Computed values

Q: What does r²SCAN+rVV10 give for orthorhombic WMoTe4 (space group Cmm2, No. 35)?
A: The calculated direct band gap is 1.130 eV.

Q: What does HSE06+D3 give for triclinic C18H10Cl2O2S2 (space group P-1, No. 2) (uniaxially strained by +1.5% along [100])?
A: The calculated direct band gap is 2.107 eV, the strain energy is -0.024 meV per atom and the uniaxial stress σ (positive in tension) is 0.091 GPa.
In the lab, unstrained C18H10Cl2O2S2 (P-1) shows an optical gap of 2.08 eV (295 K, optical spectroscopy).

Q: What does DFT (PBEsol) give for tetragonal Ba2PbMoO6 (space group I4/m, No. 87)?
A: The calculated direct band gap is 1.294 eV.

Task: estimate the AM05 result for monoclinic Rb4ZnCdSiSn (space group Cm, No. 8).
Answer: calculated direct band gap 0.489 eV

Task: estimate the GW (G₀W₀@r²SCAN) result for K2O (space group P42/mnm).
Answer: calculated direct band gap 1.919 eV

Task: estimate the HSE06 hybrid DFT result for orthorhombic NaCuSe (space group Cmme, No. 67).
Answer: calculated direct band gap 3.264 eV

Task: estimate the PBEsol0 result for orthorhombic SrCaZnP2 (space group Cmc21, No. 36) (biaxially strained by -3% in the (001) plane, cell otherwise fixed).
Answer: calculated direct band gap 2.466 eV

Task: estimate the HSE12 result for In4Ge4Te3S (space group Pm).
Answer: calculated direct band gap 0.657 eV

Task: estimate the PBE0 result for monoclinic Pd2TeSeO6 (space group Cm, No. 8) (uniaxially strained by +1% along [010]).
Answer: calculated direct band gap 3.459 eV

Task: estimate the SCAN+rVV10 result for monoclinic HfSn2PtSe8 (space group P2/m, No. 10).
Answer: calculated direct band gap 0.646 eV

Q: What does rVV10 give for triclinic YBrClI (space group P-1, No. 2) (uniaxially strained by +0.5% along [010])?
A: The calculated direct band gap is 2.505 eV.

Q: What does GAM give for orthorhombic CsMg3ZnPAs2 (space group Pmm2, No. 25) (biaxially strained by -1.5% in the (010) plane, cell otherwise fixed)?
A: The calculated direct band gap is 1.113 eV.

Task: estimate the r2SCAN meta-GGA result for rhombohedral Ga2TeS (space group R3m, No. 160) (uniaxially strained by -3% along [1-100], zero transverse strain).
Answer: calculated direct band gap 0.886 eV

Q: What does HSE06 hybrid DFT give for Ba3SrGe2O6 (space group P-3m1) (+2% biaxial strain in the (10-10) plane)?
A: The calculated direct band gap is 2.990 eV, the mh* (harmonic average over directions) is 0.918 m₀, the strain energy is 3.833 meV per atom and the mean in-plane stress σ∥ (positive = tensile) is 1.817 GPa.

Q: What does HSE06+D3 give for monoclinic ZrTiS4 (space group P2/m, No. 10) ((100) in-plane biaxial strain of -3%)?
A: The calculated direct band gap is 0.838 eV, the strain energy is 23.11 meV per atom and the mean in-plane stress σ∥ (positive = tensile) is -5.790 GPa.

Task: estimate the DFT (PBEsol) result for tetragonal Rb2TeCl4Br2 (space group I4/mmm, No. 139).
Answer: calculated direct band gap 2.468 eV

Task: estimate the AM05 result for Sr2TeSe2 (space group I4/mmm).
Answer: calculated direct band gap 1.423 eV

Task: estimate the HSE06+D3(BJ) result for monoclinic C12H16CdN2O8 (space group C2/m, No. 12) (under an applied pressure of 3 GPa).
Answer: calculated direct band gap 4.729 eV

Task: estimate the r²SCAN0 result for tetragonal bismuth titanate (space group I4/mmm, No. 139) (under an applied pressure of 7.5 GPa).
Answer: calculated direct band gap 4.867 eV

Q: What does DD-r²SCANH give for hexagonal xenon (space group P63/mmc, No. 194) (under an applied pressure of 4 GPa)?
A: The calculated direct band gap is 9.354 eV.
As measured, Xe (solid, Fm-3m) at ambient pressure has a band gap of 9.3 eV (55 K).

Q: What does DFT-LDA give for monoclinic ZrPtS4 (space group P2/m, No. 10) ((100) in-plane biaxial strain of -1%)?
A: The calculated direct band gap is 0.754 eV.

Task: estimate the DD-RSH-CAM result for orthorhombic GaAlSe3 (space group Cmc21, No. 36) (uniaxially strained by +1% along [001]).
Answer: calculated direct band gap 2.035 eV

Q: What does PBEsol0 give for cubic Pb7SnSe8 (space group Fm-3m, No. 225) ((001) in-plane biaxial strain of +1%)?
A: The calculated direct band gap is 0.914 eV.

Task: estimate the SCAN0 result for triclinic C7H7NO3S (space group P-1, No. 2).
Answer: calculated direct band gap 3.961 eV

Task: estimate the HSE06 hybrid DFT result for trigonal GaB2P2Sb (space group P3m1, No. 156).
Answer: calculated direct band gap 1.195 eV

Task: estimate the r2SCAN meta-GGA result for rhombohedral Sn4S6SeTe (space group R3m, No. 160).
Answer: calculated direct band gap 0.573 eV

Task: estimate the DD-PBE0+SOC result for C2H6IBi (space group Pbca).
Answer: calculated direct band gap 4.035 eV

Task: estimate the HSE06+D3 result for monoclinic C3H3BrN2O3 (space group P21/m, No. 11).
Answer: calculated direct band gap 4.313 eV

Q: What does DSH give for monoclinic SBN50 (space group P2/m, No. 10) ((100) in-plane biaxial strain of +1.2%)?
A: The calculated direct band gap is 5.401 eV.
Experiment gives unstrained Ba0.5Sr0.5Nb2O6 (alloy, P4bm) a smallest direct gap of 4.4 eV (photoelectrolysis quantum efficiency).

Task: estimate the DFT-LDA result for hexagonal BaAl2Ga2O7 (space group P63/m, No. 176) (under an applied pressure of 1.5 GPa).
Answer: calculated direct band gap 4.063 eV

Q: What does HSE06 hybrid DFT give for tetragonal SrMg2P2 (space group I4/mmm, No. 139)?
A: The calculated direct band gap is 1.978 eV and the mh* (harmonic average over directions) is 0.467 m₀.

Q: What does r2SCAN meta-GGA give for Ba2HfSe4 (space group P21/m) (+2.25% shear strain between [100] and [010])?
A: The calculated direct band gap is 2.545 eV.